{"formula": "RhAuGe2", "sg": "Pmn21", "xc": "PET-OMAD-S (machine-learned potential)", "G_VRH [GPa]": 44.67, "E_VRH [GPa]": 121.3}
{"formula": "trigonal In4TeSeS2", "sg": "P3m1", "xc": "PBE+D3(BJ)", "G_VRH [GPa]": 15.01, "E_VRH [GPa]": 38.09, "single-crystal elastic constant C11 [GPa]": 62.28, "single-crystal elastic constant C12 [GPa]": 24.27, "single-crystal elastic constant C13 [GPa]": 13.20, "single-crystal elastic constant C33 [GPa]": 35.09}
{"formula": "trigonal Te", "sg": "P3121", "xc": "PBE+D3", "G_VRH [GPa]": 20.71, "E_VRH [GPa]": 50.79, "single-crystal elastic constant C11 [GPa]": 47.14, "single-crystal elastic constant C12 [GPa]": 11.38, "single-crystal elastic constant C13 [GPa]": 26.06, "single-crystal elastic constant C33 [GPa]": 73.43, "expt.": "shear modulus 15.5 GPa (trigonal, polycrystal, 293 K), Young's modulus 41 GPa, C11 33 GPa, C12 9.1 GPa (single crystal), C13 25.7 GPa (single crystal), C33 70.8 GPa (single crystal)"}
{"formula": "trigonal Al2PAs", "sg": "P3m1", "xc": "PET-OMat-S+D3(BJ) (machine-learned potential)", "G_VRH [GPa]": 42.14, "E_VRH [GPa]": 107.6, "single-crystal elastic constant C11 [GPa]": 141.8, "single-crystal elastic constant C12 [GPa]": 58.39, "single-crystal elastic constant C13 [GPa]": 39.14, "single-crystal elastic constant C33 [GPa]": 164.3}